Simulation summary

Formula	Space group	System	Method	Remark	Result	experimental value
InAgTi2O6 (indium silver titanium oxide)	#121	-	LDA	-	formation enthalpy -2.4 eV/atom	-
Sn2Ge2SeTe3	#8	-1.5% uniaxial strain along [001]	GLLB-SC	doubtful	electron band mass 0.29 m0	-
K6ZnSe4 (potassium zinc selenide)	#186	-	PBE	-	theoretical Eg 1.7 eV	-
CaTl2Sn intermetallic	#123	-	AM05	doubtful	mean Fermi speed 7.075 10⁵ m/s	-
Sn3HfS7Se	#156	-	LDA	doubtful: it includes the strain energy of another functional's geometry	formation enthalpy -0.8 eV/atom	-
Hf2TiMoSi4	Pm	-	r²SCAN	-	N(E) within ~0.2 eV of EF 0.462 states/eV per atom	-
Y2AlN3 (yttrium aluminum nitride)	#186	on the lattice of In2AlN3	PBE0@PBE	-	theoretical Eg 3.9 eV	-
SnSi3 (tin silicide)	#156	+1.2% uniaxial strain along [1-100]	PBEsol	without LO-TO splitting	maximum zone-center phonon frequency (no LO-TO splitting) 456 1/cm	-
Al2NP	#160	+2% biaxial strain in the (0001) plane	HSE03	-	theoretical Eg 0.2 eV	-
YAgSi	P-62m	-	PBEsol	-	N(E) within ~0.2 eV of EF 0.165 states/eV per atom; G_Hill 61.50 GPa; isotropic Young's modulus in the Voigt–Reuss–Hill (VRH) scheme 153.4 GPa; elastic constant C11 168.8 GPa; elastic constant C12 57.50 GPa; elastic constant C13 71.82 GPa	-
AlB3N2P2	#156	at 0.5 GPa	PBE+D3(BJ)	-	volume change -0.485 %	-
Li2ZnO4 (lithium zinc oxide)	#141	-	RPBE	doubtful: it includes the strain energy of another functional's geometry	formation enthalpy -0.4 eV/atom	-
HfZr2O6 (hafnium zirconium oxide)	#164	-	RPBE	-	orientationally averaged effective hole mass (harmonic average) 0.725 m0	-
In2Bi2As3Br3	-	ultrathin sheet	HSE06@PBE	-	theoretical Eg 0.9 eV	-
BaNi9As5 (barium nickel arsenide)	#194	-	PBE	-	lattice parameter along the a axis 6.750 Å; length of lattice vector c 11.30 Å	-
beta-quartz GeO2	-	-	LDA	-	lowest optical-branch frequency at the BZ center (negative for an imaginary mode) -102.6 1/cm	-
Cr2MoO9 (chromium molybdenum oxide)	#65	-	PBE+rVV10L	-	magnetization M 0.0 μ_B/atom	-
NaScF4 (sodium scandium fluoride)	#174	-1% biaxial strain in the (11-20) plane	PET-OMat-S (machine-learned potential)	-	energy relative to the unstrained structure 0.887 meV/atom; average in-plane stress (tensile positive) -1.302 GPa	-
TlF (thallium fluoride)	#216	-	PBE	-	volume 29 Å^3/atom	TlF (Pma2): volume 20.52 Å³/atom (diffraction)
GeSe	-	ultrathin sheet, -1.5% biaxial strain in its plane	PBEsol	-	ionisation energy 4.0 eV	-
Li2PdH4 (lithium palladium hydride)	#139	-	PBEsol	-	bulk elastic modulus 33 GPa	-
GeSi3	#12	at 2 GPa	MS2	-	theoretical smallest direct gap 1.230 eV	-
WN (tungsten nitride)	#225	-	PBE	doubtful	mean Fermi speed 8.016 10⁵ m/s	-
CoNiSi4 (cobalt nickel silicide)	#123	+0.75% uniaxial strain along [001]	AM05	-	N(E) within ~0.2 eV of EF 0.185 states/eV per atom; energy relative to the unstrained structure 0.296 meV/atom; uniaxial normal stress (compression negative) 1.113 GPa	-